Calculated properties

As measured, Ni2Mo3O8 (P63mc) has a = 5.747, c = 9.863 Å (15 K, neutron powder diffraction). vdW-DF3-opt2 gives Ni2Mo3O8 (P63mc) a length of lattice vector a of 5.757 Å and a lattice constant c of 9.734 Å.